crystal & symmetry & case & method & remark & result & experiment \\
\hline
(010)-oriented ordered Cd0.2Hg0.8S0.2Se0.8 surface & Imm2 & slab thickness = 4.3 Å & HSE06 hybrid DFT & doubtful: it includes the strain energy of another functional's geometry & surface energy σ 0.14 J m-2 & - \\
LiAgCuPS4 & Aem2 & - & DFT (PBEsol) & doubtful & electron effective mass m* 1.15 m₀ & - \\
BiO2 & Pnna & As substituting for Bi (site 1 of 2), 1 in 16 & RS-DDH & - & calculated largest spacing between adjacent energy levels near the Fermi level 2.159 eV; calculated E_LUMO − E_HOMO 2.159 eV & undoped BiO2 (C2/c): band gap 2.0 eV (powder) \\
YScAlIn3Te6 & C2 & - & DFT (PBEsol) & - & formation energy from the elements -0.66 eV atom⁻¹ & - \\
Co3GaC & Pm-3m & silicon on the gallium site (SiGa), on 1 of 7 sublattice sites & r2SCAN meta-GGA & - & lattice parameter a 3.692 Å; ⟨dNN⟩ (dopant site, 12-fold coordination) 2.550 Å; lattice volume change on a per-atom basis -0.251 % & - \\
cubic rubidium hexafluorotitanate & - & neutral oxygen interstitial defect (O(i)), pure-element reservoirs, 36-atom supercell & r2SCAN meta-GGA & - & E_form 2.59 eV & - \\
Rb2PdH2 & I4/mmm & - & HSE06 hybrid DFT & - & calculated Eg (direct) 2.011 eV & - \\
Sc3RuPt2 & P-3m1 & (10-10) surface, 15.8 Å film & DFT (PBEsol) & - & surface energy σ 1.74 J m-2 & - \\
InCu5 & Pm & - & WC & - & mean density of states in a window of roughly ±0.4 eV centred on EF 0.306 states/eV per atom & - \\
wadsleyite (magnesium orthosilicate) & Imma & silver on the silicon site (AgSi), on 1 of 8 sublattice sites & HSE06 hybrid DFT & - & lattice parameter a 5.750 Å; b 11.54 Å; unit-cell parameter c 8.336 Å; ⟨dNN⟩ (dopant site, 4-fold coordination) 2.040 Å; lattice volume change on a per-atom basis 2.768 % & - \\
(101)-oriented magnesium indium selenide surface & I-42m & slab thickness = 15.5 Å & r²SCAN+SOC & - & E_vac − E_VBM 6.16 eV & - \\
LiPbBr3 & P21/m & Cu substituting for Pb, 1 in 6 & DD-r²SCANH & - & calculated E_LUMO − E_HOMO 3.329 eV; net μ_spin per cell 1 Bohr magnetons; largest local spin magnetic moment μ_spin 0.657 Bohr magnetons & - \\
WIr2Al & P4/mmm & (110) surface, 8.0 Å film & r²SCAN+SOC & doubtful: it includes the strain energy of another functional's geometry & surface energy σ 3.03 J m-2 & - \\
Nb2VC2 & C2/m & - & v2-sregTM & - & mean density of states in a window of roughly ±0.2 eV centred on EF 0.437 states/eV per atom & - \\
SrBiAs & Cmcm & (001) surface, 4.3 Å film & HSE06 hybrid DFT & doubtful & mean density of states in a window of roughly ±0.2 eV centred on EF 0.751 states/eV per atom & - \\
andalusite (Al2SiO5) & - & mercury on the aluminum site (HgAl) (5-fold site), on 1 of 8 sublattice sites & HSE06 hybrid DFT & - & substitution energy E_sub 10.06 eV & - \\
W2IrRh & I4/mmm & neutral W-on-Rh antisite, 32-atom cell & HSEsol & - & mean density of states in a window of roughly ±0.4 eV centred on EF 0.418 states/eV per atom & - \\
Cd5ZnSTe5 & P3m1 & copper on the cadmium site (CuCd) (site 4 of 5), on 1 of 15 sublattice sites & HSE06 hybrid DFT & - & calculated largest spacing between adjacent energy levels near the Fermi level 1.374 eV; calculated E_LUMO − E_HOMO 0.000 eV & - \\
(110)-oriented TiNb surface & P4/mmm & slab thickness = 9.7 Å & WC & doubtful: it includes the strain energy of another functional's geometry & surface energy σ 2.17 J m-2 & - \\
ZrU3S4Se4 & Pm & - & r2SCAN meta-GGA & - & net magnetization 0.50 Bohr magnetons per atom & - \\
Ca5Bi3 & P63/mcm & neutral vacant calcium site (VCa) (3-fold site), Ca-rich limit, 32-atom supercell & r2SCAN meta-GGA & - & E_form 1.36 eV & - \\
VPdNi4 & F-43m & neutral N interstitial, 24-atom cell, from the pure elements & HSE06 hybrid DFT & doubtful: it includes the strain energy of another functional's geometry & E_form 0.64 eV & - \\
Ag3Cu & P63/mmc & - & SG4 & - & calculated bandgap energy 0.00 eV & - \\
NaFeH3 & P63/mmc & - & TASK & - & net magnetization 0.45 Bohr magnetons per atom & - \\
TaMoS4 & R3m & antimony on the tantalum site (SbTa), on 1 of 4 sublattice sites & HSE06+D3(BJ) & - & substitution energy E_sub 5.32 eV & - \\
Hf8B5C3 & I4/mmm & - & v2-sregTM & - & mean density of states in a window of roughly ±0.4 eV centred on EF 0.405 states/eV per atom & - \\
(010)-oriented InBNP surface & Cm & slab thickness = 7.5 Å & DFT (PBEsol) & doubtful: the cells may differ in a second way, such as a distortion that only some of them made, so their differences needn't come from the stated change & surface energy σ -0.03 J m-2 & - \\
Ti3SiO8 & Pm & neutral vacant oxygen site (VO) (site 3 of 8), pure-element reservoirs, 24-atom supercell & DFT (PBEsol) & - & E_form 5.67 eV & - \\
ZrNiAuAl & - & (10-10)-oriented film, ~11 Å thick & HSE06 hybrid DFT & - & mean density of states in a window of roughly ±0.2 eV centred on EF 0.436 states/eV per atom & - \\
AgAu3In & C2/c & - & HSE06 hybrid DFT & - & mean density of states in a window of roughly ±0.4 eV centred on EF 0.249 states/eV per atom & - \\
(101)-oriented Hf2Ge surface & I4/mcm & slab thickness = 6.1 Å & DFT-LDA & - & mean density of states in a window of roughly ±0.2 eV centred on EF 0.945 states/eV per atom & - \\
Cu3TeS3F & R3m & neutral vacant sulfur site (VS), pure-element reservoirs, 32-atom supercell & r2SCAN meta-GGA & doubtful: it includes the strain energy of another functional's geometry & E_form 1.42 eV & - \\